* KRb3Cl4F4 in Amm2: r²SCAN mass density 2.950 g/cc, mean nearest-neighbor separation 2.408 Å, a-axis lattice constant 5.563 Å, b lattice parameter 5.562 Å, unit cell dimension c 18.67 Å, avg. distance from Rb to its 5 NNs 2.794 Å
* rhombohedral SrZrN<sub>2</sub> in R-3m, +3.6% biaxial strain in the (0001) plane: MACE-MPA-0 (machine-learned potential) cell volume per atom 15.6 A^3/atom
* monoclinic Ta<sub>4</sub>Nb<sub>2</sub>C<sub>5</sub>N in Cm: r²SCAN density of states within about 0.4 eV of the Fermi energy 0.656 states/eV per atom, highest Gamma-point phonon wavenumber of the calculated cell 584.7 1/cm, formation energy referenced to the Amm2 phases of Ta<sub>2</sub>NbN<sub>3</sub> and Ta<sub>2</sub>NbC<sub>3</sub> -4.486 meV per atom
* 1T-PtS<sub>2</sub>, at 4.5 GPa: LDA calculated bandgap 0.00 eV; vs experiment: PtS2 (P-3m1) at ambient pressure: band gap = 0.95 eV
* orthorhombic Ca<sub>2</sub>PN<sub>3</sub> in Cmc2<sub>1</sub>: r²SCAN (remark: doubtful) electron effective mass m* 0.81 m_e
* monoclinic KTlIn<sub>2</sub>F<sub>4</sub> in Pm: r²SCAN (remark: doubtful: the cell and its end members may not have kept one structure) formation energy referenced to the Pm phases of KTl<sub>3</sub>F<sub>4</sub> and KIn<sub>3</sub>F<sub>4</sub> -14.94 meV per atom
* cubic HfZrRe<sub>4</sub> in F-43m: mBEEF cell volume per atom 16.6 A^3/atom
* BeSe in P42/mnm: TM ΔH<sub>f</sub> -0.72 eV per atom
* Fr6Se2IBr in P-6m2: HSE06 calculated minimum direct band gap 2.138 eV
* ScAu2Sb in P4/mmm: rev-vdW-DF2 (remark: doubtful: it includes the strain energy of another functional's geometry) ΔH<sub>f</sub> -0.52 eV per atom
* monoclinic Sb<sub>2</sub>Te<sub>3</sub> in Cm: PET-OMAD-S+D3(BJ) (machine-learned potential) highest Gamma-point phonon wavenumber of the calculated cell 172.3 1/cm
* tetragonal Mg<sub>3</sub>TaIr<sub>4</sub> in P4/mmm: rev-vdW-DF2 (remark: doubtful: it includes the strain energy of another functional's geometry) ΔH<sub>f</sub> -0.48 eV per atom
* orthorhombic La<sub>2</sub>PdCu<sub>3</sub> in Pmm2: PBEsol (remark: without LO-TO splitting) highest-frequency Γ mode without LO–TO splitting 204 1/cm
* monoclinic TiSe<sub>3</sub> in P2<sub>1</sub>/m: r2SCAN+rVV10 calculated minimum direct band gap 0.242 eV
* rhombohedral Pb<sub>6</sub>HgSe<sub>3</sub>Te<sub>4</sub> in R3m: LDA (remark: doubtful: the gap is so narrow that the bands may be crossed or inverted) calculated minimum direct band gap 0.419 eV
* cubic ZrAu<sub>2</sub>Al in Fm-3m: r²SCAN a-axis lattice constant 6.609 Å, mass density 11.79 g/cc, mean nearest-neighbor separation 2.862 Å
* tetragonal AgLaPt in P4/nmm, on the lattice of MgLaPt: rVV10 calculated bandgap 0.00 eV
* fluorite-type PtSn<sub>2</sub> in Fm-3m: r²SCAN lowest zone-center optical phonon frequency (negative if imaginary) 128.2 1/cm
* orthorhombic ScSbO<sub>4</sub> in Cmmm, -3% biaxial strain in the (010) plane, other dimensions held: TASK calculated minimum direct band gap 3.796 eV
* tetragonal Ca<sub>3</sub>LaFe<sub>4</sub>C<sub>4</sub> in I4mm: SevenNet-0 (machine-learned potential) (remark: without LO-TO splitting) highest-frequency Γ mode without LO–TO splitting 480 1/cm
* triclinic TiNi<sub>2</sub>Al<sub>9</sub> in P-1: PBEsol ΔH<sub>f</sub> -0.23 eV per atom
* YSi2TaO8 in I-4m2: r2SCAN+D3(BJ) (remark: without LO-TO splitting) highest-frequency Γ mode without LO–TO splitting 1078 1/cm
* Hg4MnSe2Te3 in Imm2: r2SCAN+rVV10 (remark: not the ground state; doubtful: it includes the strain energy of another functional's geometry) ΔH<sub>f</sub> -0.25 eV per atom
* monoclinic InAlS<sub>2</sub> in C2/c: PBEsol electron effective mass m* 0.19 m_e
* orthorhombic ZnHgS<sub>2</sub> in Pmn2<sub>1</sub>, +1.5% biaxial strain in the (001) plane, other dimensions held: HSE06 (remark: without LO-TO splitting) highest-frequency Γ mode without LO–TO splitting 313 1/cm
* orthorhombic Sc<sub>3</sub>GeSe<sub>2</sub> in Immm: r²SCAN cell volume per atom 20.7 A^3/atom
* ZnWO4 in P2/c, -2.4% uniaxial strain along [001]: LDA cell volume per atom 10.5 A^3/atom; vs experiment: unstrained ZnWO4 (P2/c): volume = 11.07 Å³/atom (293 K, diffraction)
* trigonal KLiBeTe<sub>2</sub> in P3m1: LDA+U static ε<sub>r</sub> 9.1
* monoclinic SnPb<sub>3</sub>Ge<sub>2</sub>Si<sub>2</sub> in C2: HISS calculated bandgap 0.00 eV
* triclinic CuInSnTe<sub>3</sub>Se in P1: PET-OMAD-S (machine-learned potential) lowest zone-center optical phonon frequency (negative if imaginary) 49.53 1/cm
* rutile SnO<sub>2</sub> in P4<sub>2</sub>/mnm: HISS calculated minimum direct band gap 4.389 eV; vs experiment: band gap = 3.6 eV (n-type)
* anti-NiAs-type NbN: LDA density of states within about 0.2 eV of the Fermi energy 0.212 states/eV per atom, average Fermi velocity 4.629 10⁵ m/s